Computed values

[HSE] MgZn3S2Se2 (R3m, no. 160), neutral vacant S site (next to 4 Zn), 32-atom cell: computed largest energy gap near the Fermi level = 2.397 eV, computed energy separation between the highest filled and lowest empty states = 2.397 eV
[HSE] Zn4SeTe3 (P-43m, no. 215), neutral Te self-interstitial, 32-atom cell: computed largest energy gap near the Fermi level = 1.959 eV, computed energy separation between the highest filled and lowest empty states = 1.959 eV
[r²SCAN] Ga4Al3P2As5 (P1), C substituting for P (next to 2 Al and 2 Ga), 1 in 4: computed largest energy gap near the Fermi level = 1.506 eV, computed energy separation between the highest filled and lowest empty states = 0.000 eV
[DFT-LDA] RbH3O2 (Cc, no. 9): computed largest energy gap near the Fermi level = 4.025 eV, computed energy separation between the highest filled and lowest empty states = 4.025 eV
[HSE] Mg2GeSe4 (I-42m, no. 121), neutral vacant Mg site, 35-atom cell: computed largest energy gap near the Fermi level = 2.219 eV, computed energy separation between the highest filled and lowest empty states = 0.000 eV, total spin magnetic moment of the cell = 2 Bohr magnetons, highest spin moment of any atom = 0.264 Bohr magnetons [experimental value: undoped Mg2GeSe4 (orthorhombic, Pnma): band gap = 2.02 eV (single crystal)]
[GGA-PBEsol] Cd3Zn3STe5 (P1), neutral Te vacancy (site 5 of 5), 24-atom cell: computed largest energy gap near the Fermi level = 0.703 eV, computed energy separation between the highest filled and lowest empty states = 0.703 eV
[RS-DDH] Cs2LuAgCl6 (Fm-3m, no. 225): computed largest energy gap near the Fermi level = 6.744 eV, computed energy separation between the highest filled and lowest empty states = 6.744 eV
[DD-RSH-CAM] Ga2O3 (R3m, no. 160), neutral vacant O site (site 3 of 3), 35-atom cell: computed largest energy gap near the Fermi level = 2.803 eV, computed energy separation between the highest filled and lowest empty states = 2.557 eV [experimental value: undoped Ga2O3 (β, C2/m): band gap = 4.6 eV]
[r²SCAN+rVV10] Ba4GeBr4 (C2/m, no. 12), neutral vacant Ba site (next to 5 Br and 1 Ge), 27-atom cell (remark: doubtful: the moment doesn't fit the electron count, so bands are partly filled on this k-mesh): computed largest energy gap near the Fermi level = 0.428 eV, computed energy separation between the highest filled and lowest empty states = 0.000 eV
[rVV10] TiS3 (P2_1/m, no. 11), substitutional Co on the S site (site 3 of 3), 1 in 24: computed largest energy gap near the Fermi level = 0.367 eV, computed energy separation between the highest filled and lowest empty states = 0.367 eV [experimental value: undoped TiS3 (P21/m): band gap = 1.07 eV (optical absorption)]
[r²SCAN] MgAl2GeO6 (C2/c), Au substituting for Mg, 1 in 4: computed largest energy gap near the Fermi level = 2.313 eV, computed energy separation between the highest filled and lowest empty states = 0.752 eV
[r²SCAN+D3(BJ)-ATM] In3AlO6 (P-6m2, no. 187), neutral Al antisite on the In site (5-fold site), 30-atom cell: computed largest energy gap near the Fermi level = 1.934 eV, computed energy separation between the highest filled and lowest empty states = 1.934 eV
[HSE] SrCaGa4O8 (Imm2, no. 44), neutral Ca self-interstitial, 28-atom cell: computed largest energy gap near the Fermi level = 4.233 eV, computed energy separation between the highest filled and lowest empty states = 4.233 eV
[HSE] In5Al3P2As6 (Cm, no. 8), substitutional Ge on the P site (next to 2 Al and 2 In), 1 in 4: computed largest energy gap near the Fermi level = 1.043 eV, computed energy separation between the highest filled and lowest empty states = 0.000 eV
[r²SCAN] InGa2AlAs4 (Pmm2, no. 25), neutral vacant Ga site (site 3 of 3), 32-atom cell: computed largest energy gap near the Fermi level = 0.804 eV, computed energy separation between the highest filled and lowest empty states = 0.000 eV
[HSE] MgAl2O4 spinel, substitutional Cu on the Mg site, 12.5% Cu (remark: doubtful: the cells may differ in a second way, such as a distortion that only some of them made, so their differences needn't come from the stated change): computed largest energy gap near the Fermi level = 3.301 eV, computed energy separation between the highest filled and lowest empty states = 3.301 eV
[mBEEF] ZnS (P3m1, no. 156): computed largest energy gap near the Fermi level = 3.050 eV, computed energy separation between the highest filled and lowest empty states = 3.050 eV [experimental value: ZnS (cubic, F-43m): band gap = 3.8 eV (single crystal)]
[HSE] Sr3MnN3 (Cmcm, no. 63), neutral vacant N site (site 2 of 2), 28-atom cell: computed largest energy gap near the Fermi level = 0.538 eV, computed energy separation between the highest filled and lowest empty states = 0.513 eV, total spin magnetic moment of the cell = 1 Bohr magnetons, highest spin moment of any atom = 3.123 Bohr magnetons
[r²SCAN] YLuO3 (R-3, no. 148): computed largest energy gap near the Fermi level = 4.834 eV, computed energy separation between the highest filled and lowest empty states = 4.834 eV
[DD-RSH-CAM] In2Te5 (P1, no. 1): computed largest energy gap near the Fermi level = 1.285 eV, computed energy separation between the highest filled and lowest empty states = 1.285 eV
[r²SCAN] Mg2Cd2S3Se (P3m1, no. 156): computed largest energy gap near the Fermi level = 1.907 eV, computed energy separation between the highest filled and lowest empty states = 1.907 eV
[r²SCAN+SOC] BiGaO3 (Pnma), neutral Ga vacancy, 40-atom cell: computed largest energy gap near the Fermi level = 1.844 eV, computed energy separation between the highest filled and lowest empty states = 0.000 eV
[r²SCAN] MgZn7SSe7 (Cm), Cu substituting for Zn (site 5 of 5), 7.14% Cu (remark: doubtful: the moment doesn't fit the electron count, so bands are partly filled on this k-mesh): computed largest energy gap near the Fermi level = 1.759 eV, computed energy separation between the highest filled and lowest empty states = 0.000 eV
[HSE] clinopyroxene MgGeO3 (C2/c), Pb substituting for Mg (site 1 of 2), 25% Pb: computed largest energy gap near the Fermi level = 3.734 eV, computed energy separation between the highest filled and lowest empty states = 3.734 eV [experimental value: undoped MgGeO3 (Pbca): optical gap = 5.68 eV (polycrystal, 295 K, diffuse reflectance)]
[SCAN] KRhTe2 (R-3m, no. 166): computed largest energy gap near the Fermi level = 0.621 eV, computed energy separation between the highest filled and lowest empty states = 0.621 eV
[HSE] Ge5Si (P2_1, no. 4): computed largest energy gap near the Fermi level = 1.112 eV, computed energy separation between the highest filled and lowest empty states = 1.112 eV
[vdW-DF] Ga8Te3SeS4 (P1, no. 1): computed largest energy gap near the Fermi level = 1.034 eV, computed energy separation between the highest filled and lowest empty states = 1.034 eV
[r²SCAN+rVV10] Pb4Cd3S5Te2 (Cm, no. 8): computed largest energy gap near the Fermi level = 0.961 eV, computed energy separation between the highest filled and lowest empty states = 0.961 eV
[HSE] Rb4In2S5 (P-1, no. 2), substitutional N on the S site (site 3 of 5), 10% N: computed largest energy gap near the Fermi level = 2.268 eV, computed energy separation between the highest filled and lowest empty states = 2.268 eV, total spin magnetic moment of the cell = 1 Bohr magnetons, highest spin moment of any atom = 0.782 Bohr magnetons
[r²SCAN] TlGaO2 (C2/m, no. 12), substitutional Zn on the Ga site, 1 in 6: computed largest energy gap near the Fermi level = 1.654 eV, computed energy separation between the highest filled and lowest empty states = 0.000 eV
[DFT-LDA] La2SnI2 (R-3m, no. 166), substitutional Y on the La site, 1 in 14: computed largest energy gap near the Fermi level = 0.215 eV, computed energy separation between the highest filled and lowest empty states = 0.215 eV
[HISS] SnSiO4 (Cmmm, no. 65), substitutional vanadium on the Sn site, 1 in 4: computed largest energy gap near the Fermi level = 3.872 eV, computed energy separation between the highest filled and lowest empty states = 3.872 eV, total spin magnetic moment of the cell = 1 Bohr magnetons, highest spin moment of any atom = 0.870 Bohr magnetons